potassium trithiostannate (P-1) by r²SCAN -> volume 30.2 Å³/atom
schiavinatoite (NbBO4) by r2SCAN+rVV10 -> volume 8.8 Å³/atom [measured: volume 8.81 Å³/atom (diffraction)]
Ta3W4 (I4/mmm) by r²SCAN -> volume 16.7 Å³/atom
CaPtGa4 (Cmcm) by r²SCAN -> volume 18.5 Å³/atom
La2Pt4AlSi3 (P-4m2) by r²SCAN -> volume 18.5 Å³/atom
zirconium triselenide (P21/m) by r2SCAN+rVV10 -> volume 24.1 Å³/atom [measured: volume 23.74 Å³/atom (diffraction)]
LuFe4Al8 (I4/mmm) by r²SCAN -> volume 14.4 Å³/atom [measured: volume 14.77 Å³/atom (diffraction)]
La4CoIn (C2/m) by r2SCAN+rVV10 -> volume 29.4 Å³/atom
Cu2FeO2(BO3) ludwigite by r2SCAN+U -> volume 9.8 Å³/atom
AgRu2V3O12 (P-1) by r2SCAN+U -> volume 13.3 Å³/atom
Bi2O2(BO3) (Cmc21) by r2SCAN+rVV10 -> volume 12.6 Å³/atom
Sm2Co3Ga9 (Cmcm) by r²SCAN -> volume 15.7 Å³/atom